DFT-PBEsol run on niobium oxydiiodide (NbOI₂) (space group C2/m, #12) (remark: doubtful: it includes the strain energy of another functional's geometry) finished: enthalpy of formation = -1.48 eV/atom
DFT (LDA) run on Ga₂Al₂As₃P (space group Cmm2, #35) finished: enthalpy of formation = -0.41 eV/atom
DFT-PBEsol run on Ti₃Te (space group P6₃/mmc, #194) finished: enthalpy of formation = -0.33 eV/atom
DFT-PBEsol run on YCuTe₂ (space group P3m1, #156) finished: enthalpy of formation = -0.88 eV/atom
r²SCAN+rVV10 run on VMoSi₂ (space group Pmm2, #25) finished: enthalpy of formation = -0.26 eV/atom
SCAN run on ordered ZnS₀.₂Te₀.₈ (space group I4̄m2, #119) (remark: doubtful: it includes the strain energy of another functional's geometry) finished: enthalpy of formation = -0.54 eV/atom
HSE06+D3(BJ) run on AlAsSiS (space group P3m1, #156) finished: enthalpy of formation = -0.56 eV/atom
MACE-MPA-0 (machine-learned potential) run on Sc2CuAl3 (space group R-3m) finished: enthalpy of formation = -0.50 eV/atom
DFT-HSE06 run on CaLi₂Zn₂ (space group I4/mmm, #139) finished: enthalpy of formation = -0.07 eV/atom
DFT (LDA) run on MoCu (space group Pmma, #51) finished: enthalpy of formation = 0.22 eV/atom
PET-OMAD-S+D3(BJ) (machine-learned potential) run on SiSe2 (space group I-42d) (remark: doubtful: it relaxed to a cell whose proportions differ from the given one's by over 8%) finished: enthalpy of formation = -0.38 eV/atom [experiment: SiSe2 (Ibam): formation enthalpy = -180 kJ/mol (298 K, thermochemical tables)]
DFT-HSE06 run on Li₂RuIn (space group F4̄3m, #216) finished: enthalpy of formation = -0.02 eV/atom
DFT-HSE06 run on BaTiAs₂O₈ (space group P3̄, #147) finished: enthalpy of formation = -2.20 eV/atom
RPA@r²SCAN run on aluminium arsenate (AlAsO₄) (space group P2/c, #13) finished: enthalpy of formation = -2.27 eV/atom [experiment: AlAsO4 (P3121): formation enthalpy = -2.4721 eV/atom (298.15 K)]
DFT-PBEsol run on thallium bismuth ditelluride (TlBiTe₂) (space group R3m, #160) finished: enthalpy of formation = -0.25 eV/atom
DFT-HSE06 run on Pb4PBiO (space group I4mm) finished: enthalpy of formation = -0.09 eV/atom
PET-OMAD-S (machine-learned potential) run on Ag₃Pt₅ (space group Amm2, #38) finished: enthalpy of formation = 0.07 eV/atom
DFT-PBEsol run on TaNb3Au2 (space group Amm2) finished: enthalpy of formation = -0.15 eV/atom
DFT (LDA) run on ordered FeSi₀.₅Ge₀.₅ (space group P4/mmm, #123) finished: enthalpy of formation = -0.40 eV/atom
DFT-HSE06 run on WTaGeSi₃ (space group Amm2, #38) finished: enthalpy of formation = -0.30 eV/atom
DFT (LDA) run on CsNaZnS₂ (space group C2/c, #15) (remark: doubtful: it includes the strain energy of another functional's geometry) finished: enthalpy of formation = -1.13 eV/atom
DFT-r2SCAN run on Cd₂LaZn₃ (space group P6/mmm, #191) finished: enthalpy of formation = -0.24 eV/atom
rMS-RPBEl run on MgCd₂ZnS₃O (space group Pm, #6) (remark: doubtful: it includes the strain energy of another functional's geometry) finished: enthalpy of formation = -0.89 eV/atom
DFT-PBEsol run on B₂NP (space group Pmc2₁, #26) finished: enthalpy of formation = -0.46 eV/atom
DFT-r2SCAN run on ordered Ge₀.₅Si₀.₅O₂ (space group P222₁, #17) finished: enthalpy of formation = -2.37 eV/atom
DFT-PBEsol run on lanthanum orthotantalate (LaTaO₄) (space group C2/m, #12) finished: enthalpy of formation = -3.18 eV/atom
SCAN run on HfTaMo₂ (space group Fm3̄m, #225) finished: enthalpy of formation = -0.09 eV/atom
TM run on AgCu₄Sn (space group F4̄3m, #216) finished: enthalpy of formation = -0.03 eV/atom
GAM run on CsNaSe (space group P4/nmm) finished: enthalpy of formation = -0.92 eV/atom
DFT-r2SCAN run on GeSi₆C (space group P3m1, #156) finished: enthalpy of formation = 0.26 eV/atom
r²SCAN+D3(BJ) run on BiSb₃Se₄Te₂ (space group Cm, #8) finished: enthalpy of formation = -0.26 eV/atom
optPBE-vdW run on KBaAs (space group P6₃/mmc, #194) finished: enthalpy of formation = -0.88 eV/atom